Computed values

Compound	Symmetry	System	lab value	Theory	Remark	Result
WMoS3Se	-	sheet, -2% uniaxial strain in its plane, at right angles to a shortest lattice vector	-	mTASK	-	hole mass (harmonic mean over directions) 0.451 m_e
CrB-type niobium monoboride	-	+1.5% biaxial strain in the (001) plane	-	DFT-PBEsol	-	reflectance at 589 nm 52.07 %; refractive index at 589 nm 3.224; extinction coefficient at 589 nm 3.011; refractive index at 193 nm 1.913; extinction coefficient at 193 nm 2.455
KFeO<sub>3</sub>	R-3	-	-	LAK	doubtful	hole mass (harmonic mean over directions) 2.849 m_e
VCo<sub>7</sub>	P-6m2	-	-	PBEsol+SOC	doubtful	calculated band gap 0.00 eV
Fe<sub>2</sub>MnPd	Fm-3m	at 5 GPa	-	vdW-DF-cx	-	net moment 1.89 μB/atom
CBrN	P4/nmm	at 1 GPa	CBrN (Pmmn) at ambient pressure: highest zone-centre phonon = 2190 cm⁻¹ (polycrystal, 78 K, Raman)	rVV10	without LO-TO splitting	top optical phonon 2191 cm-1
AuO	P2<sub>1</sub>/c	-	-	DFT (r2SCAN)	-	lattice constant b 3.774 Å; lattice constant c 5.655 Å; density 11.96 g/cm³; β of the conventional cell 110.4 °
Sc<sub>5</sub>Ag<sub>4</sub>Cd	P4/mmm	-	-	MACE-MPA-0 (machine-learned potential)	-	lowest optical phonon at the zone centre (negative if imaginary) 48.80 cm⁻¹
Ba<sub>4</sub>Co<sub>4</sub>SiGe<sub>3</sub>	I4mm	+1% biaxial strain in the (001) plane	-	optB88-vdW	-	calculated band gap 0.00 eV
Ca3Ga3Si2SbO14	P321	-1.5% biaxial strain in the (0001) plane	-	SevenNet-l3i5 (machine-learned potential)	-	volume 12.6 Å³/atom
AlTa2W5	Pm	-	-	DFT (r2SCAN)	-	density of states within about 0.2 eV of the Fermi level 0.583 states/eV per atom
CrFe<sub>2</sub>Pd	Fm-3m	-	-	PET-OMat-S (machine-learned potential)	not the ground state	elastic constant C11 73.32 GPa; elastic constant C12 189.5 GPa; elastic constant C44 58.68 GPa
CdNi2Al	P4/mmm	-	-	SevenNet-l3i5 (machine-learned potential)	-	elastic constant C44 41.74 GPa; Poisson's ratio (Hill average) 0.367; longitudinal speed of sound in a polycrystal 4.824 km/s; transverse speed of sound in a polycrystal 2.211 km/s; elastic Debye temperature 310.1 K
Ca<sub>5</sub>Ag<sub>4</sub>Al	P4/mmm	-	-	PET-OMAD-S (machine-learned potential)	-	energy of formation -0.27 eV/atom
molybdenum digermanide (MoGe<sub>2</sub>)	P6<sub>2</sub>22	-	-	MS1	-	energy of formation -0.18 eV/atom
USSe	Pnma	-	-	DFT-PBEsol	-	volume 20.4 Å³/atom
Mg2GeS4	Fd-3m	-	-	DFT-PBEsol	-	volume 19.3 Å³/atom
TlGeTe3	P21/m	at 1.5 GPa	-	OFR2	doubtful: the cells may differ in a second way, such as a distortion that only some of them made, so their differences needn't come from the stated change	density of states within about 0.2 eV of the Fermi level 0.399 states/eV per atom
GdCo<sub>2</sub>Ge<sub>2</sub>	I4/mmm	-	-	DFT-PBEsol	-	volume 15.4 Å³/atom
Au<sub>3</sub>BiSe<sub>4</sub>	I-42m	-	-	DFT-PBEsol	-	energy of formation 0.04 eV/atom
rocksalt zirconium nitride	Fm-3m	-	shear modulus = 160 GPa, Young's modulus = 510 GPa (fcc), C11 = 471 GPa (295 K, neutron scattering), C12 = 88 GPa (rock salt), C44 = 138 GPa (rock salt), Poisson's ratio = 0.25	MACE-MPA-0 (machine-learned potential)	-	shear modulus (Hill average) 127.1 GPa; Young's modulus (Hill average) 326.0 GPa; elastic constant C11 482.8 GPa; elastic constant C12 133.6 GPa; elastic constant C44 102.5 GPa; Poisson's ratio (Hill average) 0.283
Na<sub>2</sub>ThSb<sub>2</sub>	P-3m1	-	-	DFT-PBEsol	-	energy of formation -0.59 eV/atom
Pb2SnSTeSe	Cmcm	-	-	hybrid DFT (HSE06)	-	calculated band gap 0.53 eV
Cu<sub>2</sub>GePbP<sub>4</sub>	I-4	-	-	DFT (r2SCAN)	-	calculated band gap 0.00 eV